CsBeCl3 [C2/m]
functional: DFT (PBEsol)
static dielectric constant: 5.6

MgZn3Ga2P2N8 [P1]
functional: DFT (PBEsol)
static dielectric constant: 10.0

LiScPdGe [F-43m]
functional: DFT (PBEsol)
remark: doubtful
static dielectric constant: 25.2

VCoSi [F-43m]
functional: DFT (PBEsol)
remark: doubtful
static dielectric constant: 42.7

AlSiS3 [P-31m]
functional: DFT (PBEsol)
static dielectric constant: 11.6

Cs2K2CdAsP [R3m]
functional: DFT (PBEsol)
remark: doubtful
static dielectric constant: 8.7

Y3In3SeS5 [Cm]
functional: r2SCAN meta-GGA
remark: doubtful: this method may have relaxed the cell to another structure than the given one
static dielectric constant: 21.0

Zn3Al3As2PS3 [Cm]
functional: DFT (PBEsol)
static dielectric constant: 10.4

MgCuP [F-43m]
functional: DFT (PBEsol)
remark: doubtful
static dielectric constant: 18.6

SnGe2SiO8 [P2/m]
functional: DFT (PBEsol)
static dielectric constant: 13.5

BaSr2Mg3O6 [C2]
functional: DFT (PBEsol)
static dielectric constant: 11.9

YAM (YAM)
functional: DFT (PBEsol)
static dielectric constant: 14.7

L-LiTa3O8
functional: r2SCAN meta-GGA
static dielectric constant: 27.5

lutetium fluoride [Pm-3m]
functional: DFT (PBEsol)
static dielectric constant: 6.4
experimental value: LuF3 (Pnma): static permittivity = 16.11 (along c, 295 K, polarized infrared reflectance)

RbTeS2 [P1]
functional: r2SCAN meta-GGA
static dielectric constant: 20.9

Be2Zn2TeS3 [Cm]
functional: DFT (PBEsol)
remark: doubtful
static dielectric constant: 9.5